DFT results

GGA-PBEsol run on barium silicide (#191), -1% uniaxial strain along [1-100] finished: cell volume per atom = 24.3 Å3/atom [experiment: unstrained BaSi2 (P6/mmm): volume 26.87 Å³/atom (diffraction)]
GGA-PBE run on Pt5Co3Al8 (Pmmm) finished: D(E) averaged from about 0.4 eV below to about 0.4 eV above EF = 0.434 states/eV per atom, spin polarisation of the electronic states near the Fermi level = -4.49 %, largest local spin magnetic moment μ_spin = 0.860 μB
GGA-PBEsol run on GaAl2PAs2 (#156), at 3 GPa finished: relative volume change = -3.570 %
PBEsol+U run on B2 MgSc (Pm-3m) (remark: without LO-TO splitting) finished: highest-frequency Γ mode without LO–TO splitting = 266 1/cm
LDA run on K2RbBiCl6 (#225), at 1.5 GPa finished: electron effective mass = 0.56 mₑ
optB86b-vdW run on Mn2IrPd (#123) (remark: doubtful) finished: D(E) averaged from about 0.4 eV below to about 0.4 eV above EF = 1.018 states/eV per atom
PBEsol+D3(BJ) run on MgCdHgSe3 (P3m1), -1.6% biaxial strain in the (11-20) plane finished: electron effective mass = 0.05 mₑ
Tersoff (force field) run on SiGe (#156), at 2 GPa finished: minimum optical phonon frequency ω_min at the Γ point (imaginary modes negative) = 78.83 1/cm
PBE+D3(BJ) run on CdMgS2 (#156) (remark: doubtful: the cell isn't fully relaxed) finished: cell volume per atom = 24.0 Å3/atom
GGA-PBEsol run on In3GaSb4 (#215) (remark: doubtful) finished: minimum optical phonon frequency ω_min at the Γ point (imaginary modes negative) = 36.33 1/cm
GGA-PBE run on In5S5Cl (#11), +2.25% biaxial strain in the (001) plane (remark: doubtful: the k-points may have missed a band edge, or a crossing of bands) finished: electron effective mass = 0.49 mₑ
GGA-PBE run on CuSn3 (#12), at 2 GPa finished: D(E) averaged from about 0.2 eV below to about 0.2 eV above EF = 0.443 states/eV per atom